Computed values

Formula  Space group  System  Method  Result  observed
SbN9  R-3  -  HSE06+D3  cell length a 7.204 Å; unit-cell parameter c 20.13 Å; density 2.730 g/cm^3; mean nearest-neighbour distance 1.260 Å  -
C1 Mo1 N5 Nb1 W4  #6  -  DFT (r2SCAN)  cell length a 5.006 Å; length of lattice vector b 2.885 Å; unit-cell parameter c 8.568 Å; density 13.50 g/cm^3; mean nearest-neighbour distance 2.172 Å; lattice angle β of the conventional cell 90.07 degrees  -
Mn2CoGe  P4/mmm  -  DFT-PBEsol  cell length a 3.576 Å; unit-cell parameter c 3.617 Å; density 8.670 g/cm^3; mean nearest-neighbour distance 2.528 Å; distance from cobalt to the closest atom in its first coordination shell 2.528 Å; largest Co–ligand distance in the first coordination shell 2.543 Å  -
Mg2Ta3O8  C2/m  -  DFT (r2SCAN)  cell length a 10.92 Å; length of lattice vector b 5.994 Å; unit-cell parameter c 5.066 Å; density 7.806 g/cm^3; mean nearest-neighbour distance 2.018 Å; lattice angle β of the conventional cell 112.6 degrees  -
C3 Ge7 Si4  #160  -  DFT (r2SCAN)  cell length a 3.641 Å; unit-cell parameter c 62.92 Å; density 4.529 g/cm^3; mean nearest-neighbour distance 2.126 Å; distance from silicon to the closest atom in its first coordination shell 1.886 Å; largest Si–ligand distance in the first coordination shell 2.397 Å  -
BaCaIrZn6 intermetallic  #156  -  DFT-PBEsol  cell length a 5.751 Å; unit-cell parameter c 5.971 Å; density 7.398 g/cm^3; mean nearest-neighbour distance 2.711 Å  -
A15 Zr3Au  -  under biaxial strain of +1.5% in the (111) plane  DFT (r2SCAN)  cell length a 5.535 Å; density 9.223 g/cm^3; mean nearest-neighbour distance 2.840 Å; distance from gold to the closest atom in its first coordination shell 3.057 Å; largest Au–ligand distance in the first coordination shell 3.131 Å; lattice strain perpendicular to the (111) planes -1.677 %  unstrained Zr3Au (A15, Pm-3n): a = 5.482 Å
Ca3N2  R-3c  -  DFT-PBEsol  cell length a 6.123 Å; unit-cell parameter c 16.45 Å; density 2.765 g/cm^3; mean nearest-neighbour distance 2.391 Å  a = 6.199, c = 16.63 Å; Ca3N2 (Ia-3): density = 2.6 g/cm³ (298 K)
As1 Ga2 In2 P3  #6  -  DFT (r2SCAN)  cell length a 7.008 Å; length of lattice vector b 4.049 Å; unit-cell parameter c 7.050 Å; density 4.723 g/cm^3; mean nearest-neighbour distance 2.435 Å; lattice angle β of the conventional cell 109.3 degrees  -
chalcopyrite zinc silicon arsenide  -  +3.6% axial strain in the [001] direction  hybrid DFT (HSE06)  cell length a 5.563 Å; unit-cell parameter c 11.31 Å; density 4.615 g/cm^3; mean nearest-neighbour distance 2.400 Å; distance from zinc to the closest atom in its first coordination shell 2.471 Å; largest Zn–ligand distance in the first coordination shell 2.471 Å  unstrained ZnSiAs2 (I-42d): a = 5.606, c = 10.886 Å (experimental value quoted from earlier work); unstrained ZnSiAs2 (chalcopyrite, I-42d): density = 4.7 g/cm³
NiCu6 intermetallic  #12  -0.75% axial strain in the [010] direction  DFT (r2SCAN)  cell length a 8.344 Å; length of lattice vector b 2.498 Å; unit-cell parameter c 7.583 Å; density 9.294 g/cm^3; mean nearest-neighbour distance 2.497 Å; distance from nickel to the closest atom in its first coordination shell 2.495 Å  -
lithium strontium selenide Li2SrSe2  #164  -  DFT-PBEsol  cell length a 4.289 Å; unit-cell parameter c 7.084 Å; density 3.817 g/cm^3; mean nearest-neighbour distance 2.672 Å  -